Simulation summary

At the GGA-PBE level, SnTiPbSrO6 [F-43m] shows an average ε_∞ of 6.028, a directionally averaged long-wavelength refractive index of 2.455 and a birefringence (n_e − n_o) of 0.000.

According to GGA-PBE, TiZrPbSnO6 [Pmm2] has an average ε_∞ of 6.141 and a directionally averaged long-wavelength refractive index of 2.478.

At the GGA-PBE level, sphalerite zinc telluride (remark: doubtful) shows an average ε_∞ of 9.172. As measured, it has an electronic permittivity of 7.3 (cubic, 300 K).

At the PBE+D2 level, elpasolite AlLiK2F6 [Fm-3m] shows an average ε_∞ of 2.054, a directionally averaged long-wavelength refractive index of 1.433 and a birefringence (n_e − n_o) of 0.000. Experiment gives AlLiK2F6 (phase not stated) a refractive index of 1.391 (single crystal, at 589 nm, in the basal plane).

According to GGA-PBE, Cd2MgSeTe2 [P3m1] (remark: doubtful) has an average ε_∞ of 7.382 and a directionally averaged long-wavelength refractive index of 2.717.

At the GGA-PBEsol level, TlSe-type thallium monosulfide (remark: doubtful) shows an average ε_∞ of 10.12 and a directionally averaged long-wavelength refractive index of 3.181.

At the GGA-PBEsol level, spinel zinc gallate [Fd-3m] shows an average ε_∞ of 4.196, a directionally averaged long-wavelength refractive index of 2.048 and a birefringence (n_e − n_o) of 0.000. As measured, it has an electronic permittivity of 3.78 (single crystal, infrared ellipsometry) and a refractive index of 1.91 (spectroscopic ellipsometry).

According to GGA-PBEsol, ordered Hf0.5Ti0.5O2 [P21/m] has an average ε_∞ of 5.902 and a directionally averaged long-wavelength refractive index of 2.429. In the lab, Hf0.5Ti0.5O2 (orthorhombic, Pbcn) shows a refractive index of 2.2 (film, at 550 nm, annealed, XPS Hf:Ti 0.38:0.62).

At the r²SCAN level, Bi4O4IBr3 [Pm] shows an average ε_∞ of 6.018 and a directionally averaged long-wavelength refractive index of 2.453.

At the GGA-PBE level, Zr2SrBaO6 [I4mm] shows an average ε_∞ of 4.700, a directionally averaged long-wavelength refractive index of 2.168 and a birefringence (n_e − n_o) of -0.005.

According to GGA-PBE, Ti2Si2N4SO [Cm] has an average ε_∞ of 6.593.

According to GGA-PBEsol, ordered ZnSe0.25S0.75 [P-43m] has an average ε_∞ of 6.379, a directionally averaged long-wavelength refractive index of 2.526 and a birefringence (n_e − n_o) of 0.000.

At the GGA-PBE level, K3CsI2Br2 [I4/mmm] shows an average ε_∞ of 2.614, a directionally averaged long-wavelength refractive index of 1.617 and a birefringence (n_e − n_o) of -0.009.

According to LDA, SnTiBa2O6 [Fm-3m] has an average ε_∞ of 5.274.

At the LDA level, SnZr2GeO8 [Immm] shows an average ε_∞ of 4.769 and a directionally averaged long-wavelength refractive index of 2.184.

According to GGA-PBEsol, A-type Y2O3 [P-3m1] has an average ε_∞ of 4.502, a directionally averaged long-wavelength refractive index of 2.122 and a birefringence (n_e − n_o) of -0.042. Experimentally, Y2O3 (Ia-3) has an electronic permittivity of 3.64 and a refractive index of 1.859 (at 4000 nm, 295 K).

According to GGA-PBEsol, GaLiCs2H6 [P-3m1] has an average ε_∞ of 4.011 and a directionally averaged long-wavelength refractive index of 2.003.

According to GGA-PBEsol, MgNaP [Cmc21] (remark: doubtful) has an average ε_∞ of 7.373 and a directionally averaged long-wavelength refractive index of 2.715.

According to GGA-PBEsol, CDP (CsH2PO4) [P21/m] has an average ε_∞ of 2.452 and a directionally averaged long-wavelength refractive index of 1.566. Experimentally, it has a refractive index of 1.508 (at 589 nm, least principal value, optical microscopy).

At the GGA-PBEsol level, WZnSrBaO6 [F-43m] shows an average ε_∞ of 4.893, a directionally averaged long-wavelength refractive index of 2.212 and a birefringence (n_e − n_o) of 0.000.

According to GGA-PBE, ordered Mg0.75Zn0.25O [Amm2] has an average ε_∞ of 3.222.

At the PBE+D3(BJ) level, brucite H2MgO2 shows an average ε_∞ of 2.642, a directionally averaged long-wavelength refractive index of 1.625 and a birefringence (n_e − n_o) of -0.006. In the lab, it shows an electronic permittivity of 2.5 (brucite, single crystal, along c, square of measured refractive index), a refractive index of 1.559 (brucite, at 589 nm) and a size of the birefringence of 0.02 (brucite, single crystal, at 589 nm).

At the GGA-PBEsol level, zinc-blende scandium mononitride shows an average ε_∞ of 6.690, a directionally averaged long-wavelength refractive index of 2.586 and a birefringence (n_e − n_o) of 0.000. As measured, ScN (Fm-3m) has an electronic permittivity of 8.3 (film, spectroscopic ellipsometry) and a refractive index of 2.46.

At the GGA-PBE level, YAlO3 [R32] shows an average ε_∞ of 3.928, a directionally averaged long-wavelength refractive index of 1.982 and a birefringence (n_e − n_o) of -0.079. In the lab, YAlO3 (Pnma) shows a refractive index of 1.97 (mean index) and a size of the birefringence of 0.017 (single crystal, at 589 nm). In the lab, YAlO3 (orthorhombic distorted perovskite (Pbnm), Pnma) shows an electronic permittivity of 3.677 (single crystal, along a, 300 K, spectroscopic ellipsometry).